rhombohedral In6IrO12 [R-3] by DFT (r2SCAN) -> calculated Kane energy EP of the lowest direct interband transition 0.00 eV
delafossite CuO2Rh [R-3m] by DFT (r2SCAN) -> calculated band gap Eg 0.99 eV [experimental value: optical gap 1.9 eV (roughly, at an unstated temperature, by diffuse reflectance, on a powder)]